Computed values

| formula | space group | case | theory | result | observed |
|---|---|---|---|---|---|
| NiAs-type titanium monotelluride | - | at 3 GPa | PET-OMAD-S (machine-learned potential) | volume 19.9 Å³/atom | TiTe (P63/mmc) at ambient pressure: volume 20.34 Å³/atom (diffraction) |
| LiZrPdAl | P-43m | - | HSEsol | calculated band gap 0.00 eV | - |